First-principles data

Crystal, Space group, System, experiment, Theory, Result
trigonal BaIr2P2, "P3_221, #154", -, -, DFT (r2SCAN), bulk modulus 136 GPa
tetragonal Bi3O4F2, "P4_2/mnm, #136", -, -, r2SCAN+rVV10, plasma frequency along a 1.84 eV; plasma frequency along b 1.84 eV; plasma frequency along c 1.38 eV; highest plasma frequency of any direction 1.84 eV
monoclinic Zr3Ta2O11, "C2, #5", -, -, DFT (r2SCAN), formation energy -3.4 eV/atom
hexagonal Li2TiO2, "P6_3/mmc, #194", -, -, "HSE06 with spin-orbit coupling where it matters, at 300 K", density-of-states mass of the holes in HSE06 1.33 mₑ
Al2Ge4O11, P-1, temperature: 300, -, Boltzmann equation in r2SCAN+D4, "mean lattice thermal conductivity at 300 K by the Boltzmann equation in r2SCAN 7.50 W/(m K); lattice thermal conductivity in r2SCAN with dispersion forces at 300 K in the worst direction 2.52 W/(m K); ratio of the best direction's lattice thermal conductivity to the worst's at 300 K by the Boltzmann equation in r2SCAN 4.96; mean width of the phonons, as a share of their frequency, in r2SCAN with dispersion forces at 300 K 1.8 %; share of the lattice thermal conductivity that is tunnelling between modes at 300 K by the Boltzmann equation in r2SCAN 5.61 %"
plattnerite (plumbic oxide), -, -, -, DFT (r2SCAN), net magnetic moment 0.0 μB/atom
orthorhombic CsY2Ag3Te5, "Cmcm, #63", -, -, DFT (r2SCAN), density 6.05 g/cm³; energy above competing phases -12 meV/atom; cohesive energy 3.69 eV/atom
monoclinic CsLiGa2S2Cl4, "C2/c, #15", -, -, hybrid DFT (HSE06), calculated band gap 4.8 eV
monoclinic Ni2Pd3, "C2/m, #12", -, -, DFT (r2SCAN), formation energy 0.0 eV/atom
rhombohedral TmB2C, "R-3m, #166", -, -, "r2SCAN, quasi-harmonic to first order", mean linear thermal expansion at 300 K by r2SCAN 7.0 10⁻⁶/K; mean linear thermal expansion from 300 to 1000 K by r2SCAN 8.7 10⁻⁶/K; mean Grüneisen parameter at 300 K by r2SCAN 1.39; thermal pressure coefficient at 300 K by r2SCAN 3.43 MPa/K
Pb3Bi2Te6, R-3m, (0001) surface, -, r2SCAN+rVV10, surface energy 0.1 J/m2
orthorhombic La4PtSe3, "Cmmm, #65", -, -, r2SCAN+rVV10, density 7.24 g/cm³; energy above competing phases 22 meV/atom; cohesive energy 5.86 eV/atom; states at Fermi level 0.59 per eV per atom
tetragonal Mo2TcSe, "P4/nmm, #129", -, -, DFT (r2SCAN), volume 17 Å³/atom
inverse perovskite potassium auride oxide, -, "temperature: 900, bands: hse06, carriers: holes, doping: 19", -, phonons at Γ and the response to a field (r2SCAN), "static permittivity, as AMSET was given it 12.3; polar phonon's effective energy 23 meV"
Li2InGa2Ge2As, P3m1, -, -, r2SCAN+rVV10, density 5.07 g/cm³; energy above competing phases 27 meV/atom
cubic TiFeCo2, "Fm-3m, #225", -, -, DFT (r2SCAN), formation energy -0.3 eV/atom
β-europium(II) orthosilicate, -, -, "band gap = 2.5 eV (295 K, optical absorption edge)", hybrid DFT (HSE06), calculated band gap 2.5 eV
rhombohedral CaCuAl4As2, "R-3m, #166", -, -, DFT (r2SCAN), volume 19 Å³/atom
rhombohedral Sc3S2Cl2, "R-3m, #166", -, -, DFT (r2SCAN), net magnetic moment 0.0 μB/atom
Zr2N, R-3m, -, -, rev-vdW-DF2, volume 16 Å³/atom
monoclinic Hg2As3P, "P2_1, #4", -, -, "AMSET without the carriers' screening of phonons (r2SCAN's bands fitted to HSE06's, with spin-orbit coupling)", mobility of holes at 600 K by AMSET 16 cm²/(V s); peak power factor with holes at 600 K by AMSET 16.2 μW/(cm K²); Seebeck coefficient with 10¹⁹ holes per cm³ at 600 K by AMSET 456 μV/K; peak figure of merit with holes at 600 K for an assumed lattice 0.74; mobility of holes at 600 K by AMSET along the second-best axis 15 cm²/(V s); rate at which polar phonons scatter holes in the pure crystal at 600 K 114.1 per ps
tetragonal Li4NbO4, "I4/m, #87", (101) slab, -, DFT (r2SCAN), surface energy 0.5 J/m2
cubic TiNi3H, "Pm-3m, #221", -, -, DFT (r2SCAN), formation energy -0.2 eV/atom
zeta-Fe2N-type vanadium hemicarbide, -, spin-orbit: if heavy, -, "phonons alone in r2SCAN, at 300 K", "phonon-limited resistivity at 300 K 49.83 μΩ cm; mean free path of electrons at 300 K in r2SCAN, with any correction for spin-orbit coupling 4.4 nm"